First-principles data

orthorhombic magnesium orthogermanate [Imma], +1% [001] uniaxial strain by PET-OMat-S (machine-learned potential) -> cell volume per atom 11 A^3/atom; vs measured: unstrained Mg2GeO4 (Fd-3m): volume 10.01 Å³/atom (diffraction)
tetragonal ScMn$_{2}$Si$_{2}$ [I4/mmm] by r2SCAN+rVV10 -> cell volume per atom 15 A^3/atom
monoclinic Al$_{3}$InPAs$_{3}$ [Cm] by PET-OMat-S (machine-learned potential) -> cell volume per atom 19 A^3/atom
rhombohedral aluminum(III) oxide [R3m], -1.2% (10$\bar{1}$0) biaxial strain by DFT-r2SCAN -> cell volume per atom 9 A^3/atom; vs measured: unstrained Al2O3 (R-3c): volume 8.49 Å³/atom (298 K, diffraction)
tetragonal MgRh$_{2}$NiC [P4/mmm] by DFT (LDA) -> cell volume per atom 12 A^3/atom
rhombohedral ScAlPAs [R3m] by DFT-HSE06 -> cell volume per atom 24 A^3/atom
rhombohedral cesium hexafluorobromate(V) [R$\bar{3}$m] by SevenNet-0 (machine-learned potential) -> cell volume per atom 22 A^3/atom; vs measured: CsBrF6 (R-3): volume 17.48 Å³/atom (diffraction)
tetragonal Ag$_{2}$Zn [I4/mmm] by HSE12s -> cell volume per atom 17 A^3/atom
monoclinic Sr$_{2}$ZnCdO$_{2}$Se$_{2}$ [Cm] by SevenNet-0 (machine-learned potential) -> cell volume per atom 23 A^3/atom
tetragonal CsNaPo [P4/nmm] by DFT-HSE06 -> cell volume per atom 43 A^3/atom
tetragonal ZrVSn [P4/nmm] by optB88-vdW -> cell volume per atom 20 A^3/atom
CaScCuTe3 [Cmcm] by DFT-PBEsol -> cell volume per atom 25 A^3/atom